At the revM06 level, PbCdSeTe (space group P3m1, trigonal) shows a theoretical band gap of 2.73 eV.

At the DFT (r2SCAN) level, tantalum digermanide (space group Fddd, orthorhombic) shows a longest distance from Ge to its first shell of neighbours of 3.364 Å.

According to r²SCAN+rVV10, Ge6SSeTe4 (space group P3m1, trigonal) ((0001) plane strained biaxially by -1%) (remark: without LO-TO splitting) has a highest zone-center phonon of 237 cm-1.

At the optB86b-vdW level, CdCu2GeSeTe3 (space group Cm, monoclinic) ((001) plane strained biaxially by -1.5%) shows a density of states within about 0.2 eV of the Fermi level of 0.054 states/eV per atom.

According to SevenNet-0 (machine-learned potential), ScNa2BO4 (space group I-4, tetragonal) has an elastic constant C44 of 49.53 GPa, a Poisson's ratio (Hill average) of 0.318, a longitudinal speed of sound in a polycrystal of 6.563 km/s, a transverse speed of sound in a polycrystal of 3.391 km/s and an elastic Debye temperature of 491.3 K.

At the DFT (PBEsol) level, Zn3MnZr2 (space group R-3m, rhombohedral) shows a volume of 15.8 Å³/atom.

At the SOGGA level, AlAgGeS4 (space group I-4, tetragonal) shows a hole mass (harmonic mean over directions) of 1.206 m_e.

At the DFT (r2SCAN) level, MgPb3S2Se2 (space group R3m) shows an electron effective mass of 0.27 m_e.

According to DFT (LDA), TlLi2I3 (space group P-4m2, tetragonal) has a formation energy of -1.30 eV/atom.

At the DFT (PBEsol) level, BaCu2P2 (space group I4/mmm) shows a lowest optical phonon at the zone centre (negative if imaginary) of 79.57 cm⁻¹, a resistivity from phonons at 300 K (in the basal plane) of 22.79 μΩ cm, a resistivity from phonons at 300 K (along c) of 41.49 μΩ cm, an electron-phonon coupling constant λ of 0.545 and an electrons' mean free path at 300 K of 5.426 nm.

According to G0W0+BSE, beta-selenium(IV) oxide has a binding energy of the lowest direct exciton of 1.119 eV, an energy of the lowest bright exciton of 4.845 eV and a refractive index at 589 nm with excitons of 2.108. In the lab, SeO2 (P42/mbc) shows a refractive index of 1.76 (at 589 nm).

At the DFT (LDA) level, chalcopyrite MgSiAs2 (space group I-42d) shows a formation energy of -0.31 eV/atom.

According to HSE12s+SOC, AlPd2Ca (space group Pmmn, orthorhombic) (remark: doubtful) has a density of states within about 0.2 eV of the Fermi level of 0.347 states/eV per atom.

At the TM level, PtRh3 (space group I4/mmm, tetragonal) shows a volume of 14.0 Å³/atom.

At the Stillinger-Weber (force field) level, ordered Zn0.8Hg0.2Te (space group R3m, rhombohedral) shows a volume of 29.4 Å³/atom.

At the SevenNet-0 (machine-learned potential) level, AlCu2 (space group I4/mmm, tetragonal) (lattice fixed to that of Au2Al) (remark: without LO-TO splitting) shows a highest zone-center phonon of 118 cm-1.

According to DFT (LDA), Mg3Cd2S3Se2 (space group R3m, rhombohedral) has an elastic Debye temperature of 235.2 K.

According to DFT (PBEsol), bronze-phase titania (under uniaxial strain of +1% in the [010] direction) has a theoretical band gap of 2.76 eV. Measurements on TiO2 (TiO2 (B), C2/m) find a band gap of 3.0 eV (n-type).

According to hybrid DFT (HSE06), praseodymium chromite (space group R-3c, rhombohedral) (remark: doubtful) has a theoretical band gap of 3.77 eV. When PrCrO3 (Pnma) is measured, the band gap is 3.2 eV (powder, diffuse reflectance).

According to DFT (PBEsol), niobium disilicide (space group Cmcm, orthorhombic) ((001) in-plane biaxial strain of +2.4%, no out-of-plane cell relaxation) has a density of states within about 0.2 eV of the Fermi level of 0.440 states/eV per atom, an energy relative to the unstrained cell of 17.97 meV/atom and a mean in-plane stress, positive in tension of 7.737 GPa.

At the rSCAN level, zinc orthostannate (space group I-42m, tetragonal) (remark: doubtful: it includes the strain energy of another functional's geometry) shows a formation energy of -1.57 eV/atom.

At the DFT (PBEsol) level, YNaSSe (space group R3m, rhombohedral) shows a formation energy of -1.80 eV/atom.

At the hybrid DFT (HSE06) level, TaNbRu2 (space group Imma) shows a bulk modulus of 267 GPa.

At the DFT (r2SCAN) level, Ta4N3 (space group I4/mmm) (+2.4% uniaxial strain along [001], other dimensions held) (remark: without LO-TO splitting) shows a highest zone-center phonon of 559 cm-1.

According to DFT (PBEsol), AlInCu2OSe3 (space group P1, triclinic) has a lowest optical phonon at the zone centre (negative if imaginary) of 43.99 cm⁻¹.

At the hybrid DFT (HSE06) level, Ti3Pb2O8 (space group C2/m, monoclinic) ((010) plane strained biaxially by +0.5%) shows a theoretical smallest direct gap of 3.117 eV.

At the hybrid DFT (HSE06) level, rutile-type ruthenium(IV) oxide ((110) plane strained biaxially by +3%) shows a density of states within about 0.2 eV of the Fermi level of 0.178 states/eV per atom, an energy relative to the unstrained cell of 38.99 meV/atom and a mean in-plane stress, positive in tension of 19.22 GPa.

According to PET-OMat-S (machine-learned potential), CaVPt2Sn (space group I-4m2) has an elastic constant C44 of 24.78 GPa, a Poisson's ratio (Hill average) of 0.388, a longitudinal speed of sound in a polycrystal of 3.615 km/s, a transverse speed of sound in a polycrystal of 1.544 km/s and an elastic Debye temperature of 188.8 K.

According to HSEsol, IrNi2ZnB (space group P4/mmm) has a lowest optical phonon at the zone centre (negative if imaginary) of 97.98 cm⁻¹.

According to DFT (r2SCAN), AlGa4AgTe8 (space group P-42m, tetragonal) (remark: without LO-TO splitting) has a highest zone-center phonon of 312 cm-1.

At the DFT (r2SCAN) level, B4P2AsSb (space group Pmm2, orthorhombic) (external pressure of 5 GPa) shows a lowest optical phonon at the zone centre (negative if imaginary) of 142.3 cm⁻¹, a mean lattice thermal conductivity at 300 K of 212.5 W/(m K) and a mean lattice thermal conductivity at 300 K with a single isotope of each element of 257.8 W/(m K).

According to hybrid DFT (HSE06), CaScPt2Ga2 (space group P-3m1) (remark: doubtful: it includes the strain energy of another functional's geometry) has a formation energy of -1.08 eV/atom.